DFT results

When neutral Te on the In site ($\mathrm{Te_{In}}$) (site 4 of 4) in Ga$_{4}$In$_{4}$Se$_{7}$Te [P1, No. 1] (vs. pure elements, 32 atoms/cell) is calculated with PBEsol+D3 (remark: doubtful: it includes the strain energy of another functional's geometry), the formation energy is 2.11 eV.

We ran r2SCAN on AlGa$_{5}$N$_{3}$P$_{3}$ [Cm, No. 8] and found that its a is 11.53 Å, its cell parameter along the b axis is 3.537 Å and its c is 9.857 Å.

When the (10-11) surface plane of nickel copper germanide (Ni$_{2}$CuGe$_{4}$) [R-3m, No. 166] (9.8 Å thick film) is calculated with r2SCAN, the electronic DOS in a window of about ±0.2 eV centered on the Fermi energy is 0.316 states/eV per atom.

We ran HSE06 on the V-Ir compound V$_{5}$Ir [Cmmm, No. 65] and found that its electronic DOS in a window of about ±0.2 eV centered on the Fermi energy is 0.550 states/eV per atom.

We ran AM05 on a Sn-for-Ni substitution ($\mathrm{Sn_{Ni}}$) in Ni-Al compound NiAl$_{3}$ [Pnma, No. 62] (1 of 8 replaced) and found that its electronic DOS in a window of about ±0.4 eV centered on the Fermi energy is 0.275 states/eV per atom.

We ran PBEsol+SOC on the (001) surface plane of nickel bismuth oxide (NiBi$_{2}$O$_{6}$) [P4$_{2}$/mnm, No. 136] (4.9 Å thick film) and found that its electronic DOS in a window of about ±0.2 eV centered on the Fermi energy is 0.880 states/eV per atom, its highest spin magnetic moment among all atomic sites is 0.368 μB and its magnitude of the largest atomic orbital magnetic moment is 0.014 μB.

When neutral H in an interstitial position ($\mathrm{H_{i}}$) in Sc-Ta compound Sc$_{8}$Ta [I4/mmm, No. 139] (27-atom host supercell) is calculated with HSE12s, the electronic DOS in a window of about ±0.4 eV centered on the Fermi energy is 1.028 states/eV per atom.

When Sr2CaMgCu4P4 [C2/m] is calculated with PBEsol (remark: doubtful: it relaxed to a cell whose proportions differ from the given one's by over 8%), the V/N is 18.2 Å³/atom.

We ran PBEsol on a (010) film of IrRhAl4 (about 7 Å thick (on the ordered crystal's own axes), with Ni for the outermost Al) and found that its average nearest-neighbor distance ⟨d$_{NN}$⟩ is 2.416 Å, its out-of-plane distance between the outermost atoms is 5.093 Å and its nearest-neighbour separation between a substitutional atom and the host film is 2.353 Å.

When a Pb-for-Y substitution ($\mathrm{Pb_{Y}}$) in M'-TaYO$_{4}$ (1 of 4 replaced) is calculated with LDA, the calculated maximum gap around the Fermi energy is 2.565 eV and the calculated electronic gap between occupied and empty levels is 0.000 eV. As measured, TaYO4 (P2/c) has an optical gap of 5.1 eV (at an unstated temperature, from absorption and luminescence, on a powder).

We ran PBEsol on a slab cut parallel to the (100) plane of yttrium zirconium arsenide (YZrAs) (roughly 8 angstroms thick, using the ordered phase's crystallographic axes, outermost yttrium atoms replaced by dysprosium) and found that its WF is 3.38 eV.

When Pt$_{2}$I$_{3}$Br$_{2}$Cl [P1, No. 1] is calculated with B1WC, the calculated band gap E$_{g}$ is 1.16 eV.

When the (11-20) surface of CdAl4Sb4S [R3m] (4.3 Å film) is calculated with PBEsol, the valence band maximum below the vacuum level is 5.25 eV.

We ran r2SCAN+rVV10 on the (110) surface plane of Ti-Ni compound Ti$_{13}$Ni$_{2}$ [P-1, No. 2] (8.3 Å thick film) (remark: doubtful: it includes the strain energy of another functional's geometry) and found that its surface energy per unit area is 2.41 J/m^2.

We ran LDA on Sn$_{2}$Se$_{3}$Te [Pmn2$_{1}$, No. 31] (remark: doubtful: it includes the strain energy of another functional's geometry) and found that its E$_{form}$ is -0.24 eV per atom.

When Zn$_{3}$Cd$_{3}$Te$_{4}$Se$_{2}$ [Cm, No. 8] is calculated with PBEsol, the modulus of rigidity (Hill average) is 18.65 GPa, the Young's modulus (Voigt–Reuss–Hill average) is 49.52 GPa, the isotropic Poisson ratio (VRH) is 0.327, the polycrystalline longitudinal sound velocity is 3.555 km/s, the transverse elastic wave velocity in the polycrystal is 1.801 km/s and the θ$_{D}$ from elastic constants is 195.8 K.

When the (100) surface of Ba2ThAg2Se5 [C2/m] (6.3 Å film) is calculated with HSE03, the E$_{vac}$ − E$_{CBM}$ is 3.12 eV.

When double perovskite WMgCa$_{2}$O$_{6}$(010) (11.1 Å thick film) is calculated with HISS+SOC, the calculated E$_{g}$^dir is 4.303 eV.

When Cl substituting for Se (site 7 of 7) in Sn3PtSSe7 [P1] (1 in 14) is calculated with HSE06 (remark: doubtful: it includes the strain energy of another functional's geometry), the substitutional energy is -0.30 eV.

When AtBr$_{2}$Cl [Cmc2$_{1}$, No. 36] is calculated with r2SCAN+D3(BJ) (remark: doubtful: it relaxed to a cell whose proportions differ from the given one's by over 8%), the electron effective mass m* is 0.80 m_0.

We ran OFR2 on the Mg-Hf-Zr compound Mg$_{3}$HfZr$_{12}$ [P4/mmm, No. 123] and found that its electronic DOS in a window of about ±0.4 eV centered on the Fermi energy is 1.129 states/eV per atom.

We ran HSE06+D3 on BiLaO$_{2}$IBr [Imm2, No. 44] and found that its V/N is 24.5 Å³/atom.

We ran BEEF-vdW on a Nb-for-Ti substitution ($\mathrm{Nb_{Ti}}$) (next to 7 Co and 7 Ti) in Ti-Co compound Ti$_{4}$Co$_{3}$ [R-3, No. 148] (1 of 16 replaced) and found that its electronic DOS in a window of about ±0.4 eV centered on the Fermi energy is 1.175 states/eV per atom, its spin polarisation near the Fermi level is 17.04 %, its total spin magnetic moment of the cell is 7.277 μB and its highest spin magnetic moment among all atomic sites is 0.877 μB.

When MnB2TiO6 [R-3] is calculated with r2SCAN+SOC, the highest spin magnetic moment among all atomic sites is 4.559 μB and the magnitude of the largest atomic orbital magnetic moment is 0.001 μB.